First-principles data

HSEsol gives Ti2CuPd5 (space group I4/mmm) (-3.6% biaxial strain in the (001) plane) a volume of 13.7 Å3/atom.
rMS-RPBEl gives InAl3Sb2P2 (space group P3m1) a calculated Eg of 0.45 eV.
rVV10 gives galena (PbS) (space group Fm-3m) a volume of 27.4 Å3/atom. In the lab, it shows a volume of 26.15 Å³/atom (diffraction).
GGA-PBEsol predicts that silver manganese tin selenide (Ag2MnSnSe4) (space group I-42m) has a ΔHf of -0.21 eV per atom.
GGA-PBEsol predicts that silver mercury indium selenide (AgHg2InSe4) (space group I-42m) (-1% biaxial strain parallel to (001)) (remark: without LO-TO splitting) has a highest optical phonon frequency at Γ of 200 cm-1.
HISS predicts that Nb3In intermetallic (space group P4/mmm) has a calculated Eg of 0.00 eV. When Nb3In (Pm-3n) is measured, the band gap is 0 eV (a metal, no gap).
r2SCAN+SOC gives NaCu3SSe (space group P3m1) a volume of 21.7 Å3/atom.
r²SCAN gives Co3NiGeSi3 (space group R3) a volume of 11.0 Å3/atom.
r²SCAN predicts that Ta2Cr (space group P4/nmm) has a DOS within ~0.2 eV of EF of 0.990 states/eV per atom.
HSE gives HfCuGeSi (space group P4/nmm) a lowest optical phonon frequency at Γ (imaginary shown as negative) of 100.8 cm-1.
BLYP gives cadmium mercury manganese sulfide (Cd2HgMnS4) (space group R3m) (remark: not the ground state) a maximum spin magnetic moment on a single atom of 4.534 μ_B.
r²SCAN gives ordered Sn0.25Si0.75O2 (space group Cmmm) a crystal density of 5.206 g/cm3, a nearest-neighbor distance averaged over all atoms of 1.803 Å, a lattice parameter along the a axis of 6.021 Å, a lattice parameter b of 6.210 Å, a c-axis lattice parameter of 5.647 Å and a mean Sn-site bond distance (CN = 6) of 2.000 Å.
r²SCAN predicts that TiMo3 intermetallic (space group Immm) has a bulk resistivity at room temperature of 8.9 micro-ohm cm.
DFT-LDA gives YScSbAsO8 (space group I-4m2) (remark: doubtful: it includes the strain energy of another functional's geometry) a ΔHf of -2.55 eV per atom.
GGA-PBEsol gives Y2Se3 (yttrium(III) selenide) (space group C2/m) (remark: doubtful) a me* of 0.35 m0.
GGA-PBEsol predicts that ZrZn6 (space group Fm-3m) has a bulk resistivity at room temperature of 121.6 micro-ohm cm.
HSE predicts that Hf5Al2 intermetallic (space group C2/m) (at p = 6 GPa) has a DOS within ~0.2 eV of EF of 0.649 states/eV per atom.
r2SCAN+SOC gives ZrNb5N6 (space group P-6m2) a calculated Eg of 0.00 eV.
HSE gives TeO3 (tellurium trioxide) (space group R-3c) (+1% uniaxial strain parallel to [0001]) a calculated Eg of 2.79 eV. As measured, unstrained TeO3 (R-3c) has a band gap of 3.1 eV (reanalysis of a published diffuse reflectance spectrum).
r²SCAN predicts that MgZn2SSeTe (space group P1) has a ΔHf of -0.95 eV per atom.
GGA-PBEsol predicts that BaSrS2O6 (space group R-3) (in the unit cell of BaSrSe2O6) has a lowest optical phonon frequency at Γ (imaginary shown as negative) of 55.84 cm-1, an average high-frequency dielectric constant of 2.953, an isotropically averaged refractive index n(λ → ∞) of 1.718 and a double refraction (ne − no) of -0.087.
r2SCAN+D4 predicts that ordered Ba0.5Ca0.5 (space group P4/mmm) has a calculated Eg of 0.00 eV.
DFT-LDA predicts that CaCu2SiS4 (space group I-42m) (remark: without LO-TO splitting) has a highest optical phonon frequency at Γ of 525 cm-1.
r²SCAN gives AgTeO (space group P1) (-1% biaxial strain in the (001) plane) a volume of 20.3 Å3/atom.
GGA-PBEsol predicts that Na2BaS2 (space group P-3m1) has a c13 of 25.31 GPa, a c33 of 57.80 GPa, a c44 of 24.79 GPa, a Poisson's ratio (Voigt–Reuss–Hill average) of 0.257, a vL (polycrystal) of 4.600 km/s and a S-wave velocity of the polycrystalline material of 2.630 km/s.
r2SCAN+D3(BJ) predicts that Hf3S2Se3Te (space group P3m1) (-0.8% biaxial strain parallel to (0001)) (remark: without LO-TO splitting) has a highest optical phonon frequency at Γ of 309 cm-1.
GW (G0W0@HSE06) gives ZrAs2O6F2 (space group P-3m1) a calculated Eg of 7.47 eV.
r2SCAN+SOC predicts that Heusler Co2MnGa (-2% biaxial strain parallel to (111)) has a DOS within ~0.2 eV of EF of 0.592 states/eV per atom, a maximum spin magnetic moment on a single atom of 2.963 μ_B and a maximum on-site orbital magnetic moment (absolute value) of 0.012 μ_B. In experiments on unstrained Co2MnGa (L21, Fm-3m), the ordered moment is 3 μB (for Mn).
AM05 gives barium ruthenium antimonide (BaRuSb) (space group P4/nmm) a lowest optical phonon frequency at Γ (imaginary shown as negative) of 77.84 cm-1.
DFT-LDA gives silver scandium sulfide (AgScS2) (space group P3m1) (remark: without LO-TO splitting) a highest optical phonon frequency at Γ of 366 cm-1.
HSE predicts that CsOsF6 (cesium hexafluoroosmate(V)) (space group R-3m) (sheared by +1.2% between the [1-100] and [11-20] axes) has a net magnetic moment μ of 0.38 Bohr magnetons per atom.
r²SCAN predicts that GaAl2PAs2 (space group P3m1) (at p = 1 GPa) has a volume of 21.7 Å3/atom.